Simulation summary

luzonite-type In3GaAs4 in P-43m, +1.5% biaxial strain in the (001) plane / PBE / mean atomic volume: 28.7 Å³/atom
AgCu in P3m1, #156, -1.5% (11-20) biaxial strain / EAM (force field) / mean atomic volume: 14.4 Å³/atom
GaAlAsBi in I2_12_12_1, #24 / r²SCAN / mean atomic volume: 27.0 Å³/atom
monoclinic TaTe2 in C2/m, #12, -1% strain applied along the [100] axis / PBE+D3(BJ) / mean atomic volume: 25.1 Å³/atom [experiment: unstrained TaTe2 (C2/m): volume = 26.32 Å³/atom (diffraction)]
Sr3MgPtO6 in R-3c, #167 / PET-MAD-S 1.6 (machine-learned potential) / mean atomic volume: 13.5 Å³/atom [experiment: volume = 13.56 Å³/atom (293 K, diffraction)]
ZrWMo2N4 in P2/m, #10 / MACE-MPA-0 (machine-learned potential) / mean atomic volume: 10.6 Å³/atom
ZrSnSi2O8 in Immm, #71, -1.5% (001) biaxial strain / PBEsol / mean atomic volume: 9.9 Å³/atom
Al3GaSb4 in P-43m, #215, -2% (001) biaxial strain / PBEsol / mean atomic volume: 28.4 Å³/atom
W4Ag3 in Fmm2, #42, -1.5% strain applied along the [001] axis / SevenNet-l3i5 (machine-learned potential) / mean atomic volume: 16.7 Å³/atom
YInN2 in Cm, #8, +3.6% (010) biaxial strain / PET-MAD-S 1.6+D3(BJ) (machine-learned potential) / mean atomic volume: 14.1 Å³/atom
TiZrS4 in P-3m1, #164, -2.4% (0001) biaxial strain / PBE+D3(BJ) / mean atomic volume: 19.0 Å³/atom
Sn3Ge in C2/m, #12, +0.75% strain applied along the [100] axis / SevenNet-0 (machine-learned potential) (remark: doubtful: it relaxed to a cell whose proportions differ from the given one's by over 8%) / mean atomic volume: 26.8 Å³/atom